| Crystal | Space group | System | Theory | Remark | Result | experimental value |
|---|---|---|---|---|---|---|
| Ag2InGaSe4 | P2221, orthorhombic | SL with (m, n) = (2, 2) | r²SCAN | - | cell volume per atom 26 Å³ per atom | - |
| InAlAs2 | Pmc21, orthorhombic | - | vdW-DF-C09 | - | conduction-band effective mass 0.06 mₑ | - |
| ZrAsBr | - | nanosheet, two monolayers stacked with a 180° twist, arsenic above bromine | HSE06@PBE | - | calculated direct band gap 2.018 eV | - |
| Sn2TeSe | P4/mmm, tetragonal | - | GGA-PBEsol | - | E_form -0.4 eV/atom | - |
| Zn2TeSe | P3m1, trigonal | - | HSE06@PBE | - | calculated bandgap 1.3 eV | ZnSe0.5Te0.5 (alloy, F-43m): band gap 2.3 eV |
| marcasite FeS2 | Pnnm, orthorhombic | - | PET-OMat-S+D3(BJ) (machine-learned potential) | - | cell volume per atom 13 Å³ per atom | volume 13.61 Å³/atom (diffraction) |
| Ga2SeS | - | sheet, two layers, turned 180°, S over Ga | PBE+D3(BJ) | - | interlayer binding energy of the bilayer 0.288 J/m^2 | - |
| Mg3S2Se | P-3m1, trigonal | - | LDA | doubtful: it includes the strain energy of another functional's geometry | E_form -1.5 eV/atom | - |
| Cu2AlInO4 | P3m1, trigonal | SL with (m, n) = (1, 1) | PBE+D3(BJ) | doubtful: it includes the strain energy of another functional's geometry | E_form -1.3 eV/atom | - |
| CoPd | R-3m, rhombohedral | SL with (m, n) = (2, 2) | MEAM (force field) | - | cell volume per atom 13 Å³ per atom | - |
| HfTiCN | C2/m | 1 + 1 superlattice | PET-OMat-S (machine-learned potential) | - | E_form -1.4 eV/atom | - |
| CdSeO4 | Cmcm, orthorhombic | - | GGA-PBE | - | ρ_calc 4.634 g/cm3; mean nearest-neighbour (NN) spacing 1.775 Å; unit-cell parameter a 5.706 Å; cell length b 8.692 Å; length of lattice vector c 7.382 Å; average distance from Se to its 4 nearest neighbors 1.680 Å | - |
| InGaTe2 | - | nanosheet, parallel bilayer, Te-on-Te stacking | PBE+D3(BJ) | - | calculated bandgap 1.1 eV | - |
| TiSe2 | - | nanosheet, two monolayers stacked with a 180° twist, selenium above titanium | LDA | - | density of electronic states g(E) within roughly 0.2 eV on either side of the Fermi level 0.310 states/eV per atom | - |
| W2CrMoN4 | P-3m1, trigonal | SL with (m, n) = (1, 1) | MACE-MPA-0 (machine-learned potential) | - | E_form -0.3 eV/atom | - |
| Zn4Se2TeS | Pm, monoclinic | SL with (m, n) = (1, 1) | GGA-PBEsol | - | calculated bandgap 0.8 eV | - |
| NiPd | P4/mmm, tetragonal | SL with (m, n) = (3, 3) | GGA-PBEsol | - | E_form 0.0 eV/atom | - |
| PtPdSi2 | Pmc21, orthorhombic | - | MACE-MPA-0 (machine-learned potential) | - | bulk modulus K 166 GPa | - |
| TiNiCo2Si2 | P21/c, monoclinic | SL with (m, n) = (2, 2) | GGA-PBEsol | - | cell volume per atom 12 Å³ per atom | - |
| CdHgSSe | P2221, orthorhombic | SL with (m, n) = (1, 1) | r²SCAN | doubtful: the gap is so narrow that the bands may be inverted | hole conductivity effective mass (directional harmonic mean) 0.088 mₑ | - |
| ScInN2 | P3m1, trigonal | SL with (m, n) = (3, 3) | GGA-PBEsol | - | hole conductivity effective mass (directional harmonic mean) 0.535 mₑ | - |
| In4P2SbAs | P-4m2, tetragonal | SL with (m, n) = (1, 1) | PET-MAD-S 1.6+D3(BJ) (machine-learned potential) | - | E_form -0.3 eV/atom | - |
| NaAlS2 | P3m1 | - | GGA-PBE | - | E_form -1.0 eV/atom | - |
| Fe4CoCuNi2 | P4/mmm | 1 + 1 superlattice | MACE-MPA-0 (machine-learned potential) | - | bulk modulus K 164 GPa | - |
| HfNbCN | R3m | 4 + 4 superlattice | r²SCAN | - | calculated bandgap 0.0 eV | - |
| MoTe2 | - | sheet | LDA | - | E_form -0.2 eV/atom | - |
| MoN | P63/mmc, hexagonal | - | BLYP | doubtful: it includes the strain energy of another functional's geometry | E_form -0.5 eV/atom | MoN (phase not stated): formation enthalpy -17 kcal/mol |
| MoSe2 | - | nanosheet, two monolayers stacked with a 180° twist, selenium over hollow sites | PBE+D2 | - | interlayer binding energy of the bilayer 0.336 J/m^2 | - |
| MoTeSe | R3m, rhombohedral | - | PBE+D3(BJ) | - | conduction-band effective mass 0.49 mₑ | - |
| TiNbCN | P3m1, trigonal | - | r²SCAN | - | cell volume per atom 10 Å³ per atom | - |
| GeSSe | - | nanosheet, parallel-stacked bilayer, Se on top of Ge | HSE03 | doubtful: the step to a band edge, which was taken from another method's bands, may not hold here | electron affinity χ 6.0 eV | - |
| Mo2As2O | R-3m | - | GGA-PBEsol | - | E_form -0.2 eV/atom | - |